Simulation summary

LiSb in P4/mmm, Ga substituting for Li, 1 in 16 / PET-OMAD-S (machine-learned potential) / substitution energy: 1.26 eV
Hg2Mg2SSe2Te in Pm, #6 / DFT (PBE) (remark: doubtful: the gap is so narrow that the bands may be crossed or inverted) / computed band gap: 0.07 eV
W2RuIrO8 in Cmm2 / AM05 (remark: doubtful) / density of states within about 0.4 eV of the Fermi level: 0.361 states/eV per atom
LiOH in P4/nmm, sheet, 2 layers / HSE06@PBE / computed smallest direct gap: 5.561 eV
silicon clathrate VIII, Ga_Si (site 2 of 4), 1 in every 46 substituted / DFT (PBE) / net spin moment of the cell: 0.999 μB / largest spin moment on one atom: 0.088 μB
Hf5Zr in P-6m2, #187 / PET-MAD-S 1.6 (machine-learned potential) (remark: without LO-TO splitting) / highest zone-center phonon frequency: 148 cm⁻¹
LiMg7 in P-6m2, #187, neutral V_Mg (site 2 of 3), 48-atom simulation cell, +0.5% equibiaxial strain parallel to (0001) / DFT-LDA / density of states within about 0.4 eV of the Fermi level: 0.408 states/eV per atom
4H-tin disulfide in P63mc, #186, isolated sheet, 3L / PBE+D3(BJ) / cleavage energy: 0.33 J/m²
IrO4Ru in Cmmm, #65 / DFT (PBEsol) / lowest optical phonon at the zone centre (negative if imaginary): 187.3 cm⁻¹
orthorhombic barium chloride / PET-MAD-S 1.6 (machine-learned potential) / formation energy: -2.97 eV per atom [measured: formation enthalpy -858.5 kJ/mol (298 K, experimental value from the JANAF tables)]
delta-GaSe in P63mc, sheet, 4 layers / HSE06+D3(BJ) / electron affinity: 3.73 eV [measured: GaSe (phase not stated): electron affinity 3.35 eV]
β-Ga2O3 in C2/m, (100) surface, 12.1 Å film / PBE0@PBE / computed band gap: 4.41 eV [measured: bulk Ga2O3 (β, C2/m): optical gap 4.7 eV (single crystal, (100) face, UV transmission)]
S3TeZn4 in P3m1, #156, (11-20) facet, film thickness 3.9 Å / PET-OMat-S (machine-learned potential) / surface energy: 0.18 J/m²
NbPtSSe3 in P3m1, neutral Se-on-S antisite, 24-atom cell / r2SCAN meta-GGA / density of states within about 0.4 eV of the Fermi level: 0.411 states/eV per atom
COZr2 in P4/mmm, #123, (110) facet, film thickness 4.6 Å / r2SCAN meta-GGA (remark: doubtful: it includes the strain energy of another functional's geometry) / surface energy: 1.45 J/m²
orthorhombic MgGeN2 in Pna21, (100) surface, 8.3 Å film / HSE06@PBE / computed band gap: 2.45 eV [measured: MgGeN2 (Pna21): band gap 4.28 eV (film, optical transmittance)]